Calculated properties

| Compound | Symmetry | Case | Theory | Remark | Result | experimental value |
|---|---|---|---|---|---|---|
| PbSeS | P2/m, #10 | periodic 1/1 multilayer | r2SCAN | - | average volume per atom 30 Å³/atom | - |
| indium(I) bromide | Fm-3m, #225 | - | LDA | - | average volume per atom 32 Å³/atom | InBr (Cmcm): volume = 32.67 Å³/atom (diffraction) |
| ordered Mg0.5Cd0.5Te | C2/m, #12 | - | HSE06 | - | density of electronic states g(E) within roughly 0.4 eV on either side of the Fermi level 0.193 states/eV per atom | - |
| BaZnSbF | P4/nmm, #129 | - | vdW-DF-C09 | - | enthalpy of formation -2.0 eV atom⁻¹ | - |
| NbMoS4 | R3m | 2 + 2 superlattice | HSE06+D3(BJ) | - | average volume per atom 17 Å³/atom | - |
| Hf2ZrGeN4O2 | P4mm, #99 | periodic 2/2 multilayer | HSE06 | - | volumetric mass density 6.240 g/cc; mean distance to the closest neighbouring atom 1.955 Å; cell parameter a 3.892 Å; c 21.39 Å; average bond length from Zr to its 5 closest atoms 2.094 Å; average bond length from Ge to its 5 closest atoms 1.983 Å | - |
| Hf4ZnSn | P4/mmm | 1 + 1 superlattice | PBEsol | - | density of electronic states g(E) within roughly 0.4 eV on either side of the Fermi level 0.672 states/eV per atom; polycrystalline shear modulus in the Voigt-Reuss-Hill approximation 42.96 GPa; E_Hill 114.3 GPa; VRH Poisson's ratio 0.330; polycrystalline P-wave velocity 3.723 km s⁻¹; speed of sound (shear waves, polycrystal) 1.875 km s⁻¹ | - |
| GaBiAl2O6 | R3 | 1 + 1 superlattice | r2SCAN | - | enthalpy of formation -2.4 eV atom⁻¹ | - |
| Cs2Tl2NiPdSe4 | Pmn21, #31 | periodic 2/2 multilayer | r2SCAN+rVV10 | doubtful | mh* (harmonic average over directions) 1.282 m_0 | - |
| Fe4InGa | P-3m1 | 1 + 1 superlattice | PET-OMat-S (machine-learned potential) | - | average volume per atom 14 Å³/atom | - |
| CaScCuSe3 (calcium scandium copper selenide) | P21/m, #11 | - | SG4 | - | mh* (harmonic average over directions) 0.586 m_0 | - |
| Co2GaGe | Fm-3m | - | PBEsol | - | average volume per atom 12 Å³/atom | - |